Calculated properties

Compound  Symmetry  Functional  Cell volume per atom [Å³ per atom]  experimental value
beta-manganese pyrovanadate  C2/m  PET-OMat-S (machine-learned potential)  13.3  volume = 12.85 Å³/atom (diffraction)
In4PAs3  Pmm2  PET-OMat-S (machine-learned potential)  28.8  -